Computed values

| crystal | symmetry | system | observed | theory | calculated VBM–CBM gap [eV] |
|---|---|---|---|---|---|
| PbS2 | I4/mcm | under uniaxial strain of +3.6% in the [100] direction, other dimensions fixed | - | HSE | 0.53 |
| BTaO4 | F-43m | - | - | WC | 5.02 |
| BaMg2InGa | Fmm2 | - | - | HSE | 0.00 |
| Ti3PdAg2 | P4/mmm | - | - | HSE | 0.00 |
| orthorhombic MgSiN2 | Pna2_1 | (001)-plane biaxial strain: +1.6% | unstrained MgSiN2 (Pna21): band gap 5.6 eV (X-ray emission and absorption) | HSE | 5.26 |
| CsRb3TeSe | I2_12_12_1 | - | - | B3PW91 | 2.99 |
| Pb2Hg4Se3S3 | P1 | - | - | HSE | 1.81 |
| Cd2SnSiAs4 | I-4 | - | - | HSE | 0.83 |
| BaTiAs2 | P6_3/mmc | (0001)-plane biaxial strain: +1.2% | - | vdW-DF3-opt2 | 0.00 |
| PdRh2Zn | I-4m2 | - | - | HISS | 0.00 |
| VPd2Pt | P4/mmm | - | - | HISS | 0.00 |
| LiHSe | Amm2 | - | - | PBE0 | 3.44 |
| Sc2PdCu | P4/mmm | - | - | rMS-RPBEl | 0.00 |
| MgZn2O3 | I4/mmm | +2.25% biaxial strain in (001), no Poisson relaxation | MgZn2O3 (alloy, P63mc): band gap 3.99 eV (film, optical transmission) | GGA-PBEsol | 1.37 |
| VWS2Te2 | P3m1 | at the lattice parameters of NbWS2Te2 | - | DFT-LDA | 0.00 |
| KHS | P2_1/m | (001)-plane biaxial strain: -1.2% | - | r²SCAN | 3.94 |
| AgCuAl2Te4 | I-4 | (100)-plane biaxial strain: +2% | - | evGW0@r²SCAN | 1.97 |
| Cd4Hg2Se2TeS3 | C2 | at 2 GPa | - | DSH+SOC | 1.28 |
| VFeSb | P63/mmc | -1.5% uniaxial strain along [1-100] | - | PBEsol+DMFT | 0.00 |
| Y2ZrP3 | I4/mmm | (001)-plane biaxial strain: +0.5% | - | r²SCAN | 0.00 |
| TiAlC2 | P4/mmm | - | - | HSE | 0.00 |
| MgPd2Ga | Cmcm | - | - | DFT-LDA | 0.00 |
| macedonite (PbTiO3) | - | uniaxial strain ∥ [110]: -0.75% | - | DFT-LDA | 1.70 |
| YPtSb | F-43m | uniaxial strain ∥ [111]: -0.75% | unstrained YPtSb (F-43m): band gap 0.16 eV (high-temperature resistivity) | r²SCAN0 | 1.54 |